Calculated properties

HfPtTe4 (space group #10); r²SCAN+D3(BJ); volume: 29.0 Å³/atom
O2Ti (space group #180), (10-10) biaxial strain, ε∥ = +2%, ε⊥ = 0; GFN1-xTB (tight binding) (remark: doubtful); CBM effective mass: 2.12 m_e [experimental value: unstrained O2Ti (anatase, I41/amd): electron mass = 1 m_e (approximate)]
In2GaP3 (space group I-4m2), -2% biaxial strain in the (110) plane; DFT-PBEsol; orientationally averaged effective hole mass (harmonic average): 0.149 m_e; E_strained − E_unstrained: 6.416 meV per atom; average in-plane normal stress (+ tensile, − compressive): -2.194 GPa
MoRu11 (space group R32), +1% uniaxial strain along [1-100]; DFT-PBE; density of states N(E) averaged over approximately EF ± 0.4 eV: 0.906 states/eV per atom; E_strained − E_unstrained: 1.931 meV per atom; tension-positive uniaxial stress: 4.387 GPa
Na3YCl6 (space group R-3); DFT-PBE; volume: 27.7 Å³/atom [experimental value: Na3YCl6 (P21/c): volume = 25.23 Å³/atom (293 K, diffraction)]
Ga5In5La2Pt (space group #119); DFT-r2SCAN; volume: 23.6 Å³/atom
BrC2Y3 (space group #164), +1.5% isotropic strain within the (0001) plane; optB88-vdW; E_strained − E_unstrained: 5.865 meV per atom; average in-plane normal stress (+ tensile, − compressive): 3.126 GPa
LaLuO3 (space group #156), +2% isotropic strain within the (0001) plane; HSE06@PBE; calculated electronic band gap: 5.87 eV [experimental value: unstrained LaLuO3 (perovskite, Pnma): optical gap = 5.6 eV]
Cu5IrMoW (space group #38); PET-OMat-S (machine-learned potential); E_f: 0.25 eV atom⁻¹
Sb4S3Se3, sheet; DFT-PBE; electron affinity χ: 5.08 eV
YbGeP2 (space group P3m1), at 4 GPa; DFT-r2SCAN; volume: 20.3 Å³/atom
Mg4Te3S (space group Cm); AM05; CBM effective mass: 0.24 m_e
Ba2O6RuSn (space group #123); MACE-MPA-0 (machine-learned potential); bulk elastic modulus: 142 GPa
BiCa5Cr2O10 (space group #139); PBE+U; magnetic moment per atom: 0.00 Bohr magnetons per atom
alpha-quartz GeO2 (space group P3221); SevenNet-l3i5 (machine-learned potential); bulk elastic modulus: 39 GPa [experimental value: bulk modulus = 30.5 GPa (quartz)]
Hf2Se3S, sheet, +1.6% uniaxial strain along a shortest lattice vector; DFT-PBEsol; electron affinity χ: 5.10 eV
ordered Sc0.5Al0.5N (space group #8), [001] axis strained uniaxially by +3%; DFT-r2SCAN; calculated smallest valence-to-conduction band gap at the same k-point: 3.539 eV
Ge4Ru3Si (space group #156); PET-MAD-S 1.6 (machine-learned potential); Voigt–Reuss–Hill shear modulus: 36.88 GPa; Young's modulus (Voigt–Reuss–Hill average): 100.4 GPa; C11: 167.4 GPa; C12: 88.48 GPa; C13: 90.25 GPa; C33: 218.9 GPa
Sr3HfSn2O9 (space group P4/mmm); revTPSS (remark: doubtful: it includes the strain energy of another functional's geometry); E_f: -2.69 eV atom⁻¹
CdIn (space group #166); PET-OMAD-S (machine-learned potential); energy difference ΔE with respect to the Cmmm phase: 14.27 meV per atom
ZrSiO4 (space group P2/c); HSE06@PBE; calculated electronic band gap: 5.47 eV [experimental value: ZrSiO4 (amorphous): band gap = 6.0 eV]
FH2In (space group #123), [001] axis strained uniaxially by -0.75%; DFT-PBEsol; density of states N(E) averaged over approximately EF ± 0.2 eV: 0.068 states/eV per atom; E_strained − E_unstrained: 0.656 meV per atom; tension-positive uniaxial stress: -1.774 GPa
GeSi2O6 (space group C222), +3% uniaxial strain along [010], other dimensions held; DFT-PBEsol; calculated electronic band gap: 4.37 eV
CaZn2N2 (space group P-3m1); DFT-PBE (remark: without LO-TO splitting); ω_max(Γ): 430 cm⁻¹
ordered GeS0.5Se0.5 (space group #166); PET-MAD-S 1.6 (machine-learned potential); lowest Γ-point phonon frequency excluding acoustic modes (imaginary reported as negative): -134.2 cm⁻¹
BSb (space group F-43m); DFT-PBE; static k value: 12.1
AlGaInN3 (space group #8), (001) biaxial strain, ε∥ = -1.5%, ε⊥ = 0; DFT-PBEsol; average nearest-neighbor distance: 1.932 Å; minimum distance from Ga to its nearest neighbors: 1.888 Å; maximum distance from Ga to its first-shell neighbors: 1.971 Å
As3B2Ga (space group #156); TASK; calculated electronic band gap: 0.80 eV
WO3 (space group P4/nmm); DFT-PBEsol; ρ: 6.907 g/cm^3; average nearest-neighbor distance: 1.837 Å; a: 5.338 Å; length of lattice vector c: 3.912 Å; min. NN distance for W: 1.773 Å [experimental value: a = 5.25, c = 3.915 Å (α (tetragonal), phase stable 720 to 900 C); WO3 (monoclinic, P21/c): density = 7.2 g/cm³]
N5V3Zr2 (space group #166); MACE-MPA-0 (machine-learned potential); C44: 123.7 GPa; Poisson's ratio (Voigt–Reuss–Hill average): 0.313; longitudinal sound velocity vl (polycrystalline): 7.609 km s⁻¹; polycrystalline transverse sound velocity: 3.967 km s⁻¹; θD^el: 610.5 K
ordered Zr0.5Ti0.5Si (space group #11), +0.8% isotropic strain within the (001) plane; MACE-MPA-0 (machine-learned potential); E_strained − E_unstrained: 1.706 meV per atom; average in-plane normal stress (+ tensile, − compressive): 2.080 GPa
HgS (space group #186), initial structure: P63mc, variant 1; Stillinger-Weber (force field); volume: 25.1 Å³/atom [experimental value: HgS (F-43m): volume = 25.05 Å³/atom (diffraction)]